DFT results

Formula	Symmetry	Case	Theory	Remark	V/N [Å^3/atom]	lab value
Nb₃Ru₂Mo₃ intermetallic	Immm	-	r²SCAN+rVV10	-	15.8	-
La₃Cu₄Sn₄ intermetallic	I4̄3m	-	r2SCAN	-	23.4	-
Sm₄SbSe₃	I4/mmm	under biaxial strain of -2% in the (001) plane	PBEsol	-	26.8	-
Cd₃Pb₃Se₂Te₄	Cm	-	PBEsol	-	31.8	-
Pb₅SnS₅Te	P3m1	under biaxial strain of -1% in the (0001) plane	r²SCAN+rVV10	-	28.0	-
HfReSe₃Te	P3m1	-	LDA	-	22.1	-
L12 CoPt₃	-	uniaxial [110] strain of -0.75%	BEEF-vdW	-	14.9	unstrained CoPt3 (Pm-3m): volume 14.06 Å³/atom (diffraction)
IrNiCu2	C2/m	+2% biaxial strain in the (100) plane	PBEsol	-	12.2	-
Ta₂W₃C₂N₃	Amm2	under biaxial strain of -3% in the (010) plane	PBEsol	-	10.0	-
Ca2LaBiO6	C2/m	-	PBEsol	-	15.0	-
Co₅CuTi₆ intermetallic	Cmmm	under biaxial strain of -2% in the (100) plane	EAM (force field)	-	13.9	-
CoAg₅ intermetallic	Cmmm	-	PBEsol	not the ground state	15.8	-